Computed values

With MACE-MPA-0 (machine-learned potential), we obtain for CoNiGeSi in P21/m (m/n superlattice, m = 1, n = 1) a mean atomic volume of 12.6 Å3/atom.
Calculations on MnNi3Al2Zn2 in P4mm (2 + 2 superlattice) with MACE-MPA-0 (machine-learned potential) yield a mean atomic volume of 12.4 Å3/atom.
Calculations on the titanium molybdenum silicide TiMoSi2 in P-6m2 with GGA-PBE yield a mean atomic volume of 15.0 Å3/atom.
With PET-OMat-S (machine-learned potential), we obtain for ordered In0.5Ga0.5Sb in C222 a mean atomic volume of 26.3 Å3/atom.
With GGA-PBE, we obtain for the Nb-W compound NbW in P4/nmm (m/n superlattice, m = 4, n = 4) a mean atomic volume of 17.0 Å3/atom.
With LDA, we obtain for ordered GeS0.5Se0.5 in Pmc21 a mean atomic volume of 20.5 Å3/atom.
With PET-OMAD-S (machine-learned potential), we obtain for the Pd-Ir compound PdIr in P-6m2 (m/n superlattice, m = 1, n = 1) a mean atomic volume of 14.3 Å3/atom.
With PET-OMat-S (machine-learned potential), we obtain for Ga3AsSb2 in P3m1 a mean atomic volume of 27.9 Å3/atom.
With PET-OMat-S (machine-learned potential), we obtain for SrGaSi in Pmma (1 + 1 superlattice) a mean atomic volume of 24.1 Å3/atom.
With LAK, we obtain for ordered Ga0.5Al0.5Sb in P-4m2 a mean atomic volume of 30.7 Å3/atom.
As measured, NaInSe2 (R-3m) has a volume of 23.79 Å³/atom (diffraction). With GGA-PBEsol, we obtain for the sodium indium selenide NaInSe2 in I-42d a mean atomic volume of 29.9 Å3/atom.
With GGA-PBE, we obtain for ordered Ta0.5Nb0.5As0.5P0.5 in Cm (m/n superlattice, m = 1, n = 1) a mean atomic volume of 16.8 Å3/atom.
Calculations on the mercury aluminum gallium sulfide HgAlGaS4 in I-4 (m/n superlattice, m = 1, n = 1) with GGA-PBEsol yield a mean atomic volume of 22.1 Å3/atom.
With MACE-MPA-0 (machine-learned potential), we obtain for YScO3 in P63/mmc a mean atomic volume of 13.9 Å3/atom.
With GGA-PBEsol, we obtain for ordered In0.5Al0.25Ga0.25P in P-4m2 (m/n superlattice, m = 1, n = 1) a mean atomic volume of 22.6 Å3/atom.
Calculations on ordered CuTa0.5Nb0.5O3 in R32 (m/n superlattice, m = 2, n = 2) with MACE-MPA-0 (machine-learned potential) yield a mean atomic volume of 11.5 Å3/atom.